Calculated properties

According to r²SCAN, the WCrB (100) surface (Immm, orthorhombic) (t_film = 6.1 Å) has a surface energy of 4.19 J/m².
According to HSE06, Cd substituting for Hg in Ag2HgSnTe4 (I-42m) (1 in 4) has a computed widest gap near the Fermi level of 0.325 eV and a computed gap between filled and empty levels of 0.325 eV.
According to PBEsol, K substituting for Ba (site 2 of 2) in Ba4CoTaO8 (Cmmm) (1 in 12) has a net spin moment of the cell of 1 μB and a largest spin moment on one atom of 0.224 μB.
According to r²SCAN, the YAu₄Sn (101) surface (P4/mmm, tetragonal) (t_film = 13.5 Å) has a density of states within about 0.2 eV of the Fermi level of 0.359 states/eV per atom.
According to HSE06, a neutral Zr vacancy (next to 4 S and 2 Se) in a sheet of Zr3S2Se3Te (27-atom cell) has a computed widest gap near the Fermi level of 1.494 eV and a computed gap between filled and empty levels of 1.494 eV.
At the r²SCAN level, Ti3Rh (Cmcm) shows a lattice constant a of 6.390 Å, a lattice constant b of 8.895 Å and a lattice constant c of 4.394 Å.
According to r²SCAN, S substituting for O in ZrSiO4 (I41/amd) (1 in 32) (remark: doubtful: the cell isn't fully relaxed) has a substitution energy of 5.37 eV.
According to PET-OMat-S (machine-learned potential), PtNi6 (R-3) has an energy of formation of -0.04 eV per atom.
At the mTASK level, a sheet of Bi3Sb3S2Te7 (P1) (1 layer) (remark: doubtful) shows an ionization potential of 5.16 eV.
According to r²SCAN+D3(BJ)-ATM+SOC, an Au dopant on a Pd site in Zr₂PdAl₃ (P6₃/mmc, hexagonal) (site fraction 1/6) has a density of states within about 0.4 eV of the Fermi level of 0.785 states/eV per atom.
At the BEEF-vdW level, a neutral Ga-on-N antisite in Sc₃GaN (Pm-3m, cubic) (vs. pure elements, 35 atoms/cell) (remark: doubtful: it includes the strain energy of another functional's geometry) shows a defect formation energy of 7.88 eV.
According to r²SCAN+SOC, the Nb₂Ti₃C₅ (100) surface (C2/m, monoclinic) (t_film = 4.4 Å) has a density of states within about 0.2 eV of the Fermi level of 0.577 states/eV per atom.
At the PET-MAD-S 1.6+D3(BJ) (machine-learned potential) level, the SrLaAgSTe₂ (010) surface (Cmcm, orthorhombic) (t_film = 14.4 Å) shows a surface energy of 0.75 J/m².
At the r²SCAN+rVV10 level, FeGa (R-3m, rhombohedral) shows a density of states within about 0.4 eV of the Fermi level of 0.442 states/eV per atom, a spin polarisation near the Fermi level of -58.95 % and a largest spin moment on one atom of 2.710 μB.
At the r²SCAN level, Hf₃GaC₂ (P6₃/mmc, hexagonal) shows a lattice constant a of 3.291 Å and a lattice constant c of 19.19 Å.
According to HSE06, a (101) film of Fe4CoSi (about 11 Å thick (on the ordered crystal's own axes)) has a density of states within about 0.2 eV of the Fermi level of 0.232 states/eV per atom, a spin polarisation near the Fermi level of -17.80 % and a largest spin moment on one atom of 3.229 μB.
At the r²SCAN+D3(BJ) level, a W dopant on a Ga site in wurtzite gallium arsenide (P6₃mc, hexagonal) (site fraction 1/24) shows a net spin moment of the cell of 1 μB and a largest spin moment on one atom of 0.665 μB.
According to HSE12, the YMn₂Si₂ (100) surface (I4/mmm, tetragonal) (t_film = 5.8 Å) (remark: doubtful: it includes the strain energy of another functional's geometry) has a surface energy of 1.66 J/m².
According to HSE06, Sc₂MnTiO₆ (R3, rhombohedral) has a computed widest gap near the Fermi level of 3.406 eV, a computed gap between filled and empty levels of 3.406 eV and a largest spin moment on one atom of 4.296 μB.
According to MACE-MPA-0 (machine-learned potential), NiAu₄Sn₁₀ (R-3m, rhombohedral) has an energy of formation of -0.13 eV per atom.
When undoped RuSi4P4 (P1) is measured, the optical gap is 1.9 eV (at an unstated temperature, by diffuse reflectance). At the r²SCAN+SOC level, a Sn dopant on a P site (site 4 of 4) in RuSi₄P₄ (P1, triclinic) (site fraction 1/24) shows a computed widest gap near the Fermi level of 1.229 eV and a computed gap between filled and empty levels of 0.000 eV.
At the r²SCAN level, a neutral Pt-site vacancy (site 2 of 4) in Mg₂Pt₉Ga (P4/mmm, tetragonal) (24-atom simulation cell) shows a mean outward shift of the defect site's first shell of neighbours of -0.030 Å and a largest shift of a host atom of 0.123 Å.
According to r²SCAN+D3(BJ)-ATM, a neutral As-site vacancy (site 5 of 8) in InGa₅Al₂As₈ (R3m, rhombohedral) (48-atom simulation cell) has a largest spin moment on one atom of 0.148 μB.
At the BEEF-vdW level, the ScTi₂Ga₄ (101) surface (I4/mmm, tetragonal) (t_film = 16.6 Å) (remark: doubtful: it includes the strain energy of another functional's geometry) shows a surface energy of 1.41 J/m².
According to LDA, a neutral Ar interstitial defect in LiH₃NI (P2₁, monoclinic) (vs. pure elements, 48 atoms/cell) (remark: doubtful: it includes the strain energy of another functional's geometry) has a defect formation energy of 0.53 eV.
At the r²SCAN level, Bi substituting for Ta in TaCo2Al (Fm-3m) (1 in 8) shows a lattice constant a of 5.952 Å, a mean distance from the doped site to its 8 nearest neighbours of 2.638 Å and a change in volume per atom of 1.563 %.
At the r²SCAN level, a Li dopant on an Ag site in trigonal silver fulminate (AgNCO) (site fraction 1/6) shows a substitution energy of -2.44 eV.
According to vdW-DF2, the Na₄GaI₅ (010) surface (C2/m, monoclinic) (t_film = 9.1 Å) (remark: doubtful: it includes the strain energy of another functional's geometry) has a surface energy of 0.28 J/m².
At the DD-r²SCANH level, HfTeHI (R3m) shows a computed widest gap near the Fermi level of 2.197 eV and a computed gap between filled and empty levels of 2.197 eV.
Experimentally, CuWO4 (P-1) has an ordered moment of 0.67 μB (triclinic cuproscheelite, for Cu). According to r²SCAN+rVV10, triclinic CuWO4 (P-1) (remark: not the ground state) has a largest spin moment on one atom of 0.707 μB.
According to PET-OMat-S (machine-learned potential), a Na dopant on a Hf site in hafnium silicate (I4₁/amd, tetragonal) (site fraction 1/6) has a substitution energy of 12.72 eV.
As measured, Co0.5Ni0.5 (alloy, Fm-3m) has a saturation moment per atom of 1.14 μB. At the PBEsol+SOC level, CoNi (C2/m, monoclinic) shows a net moment of 1.15 μB per atom.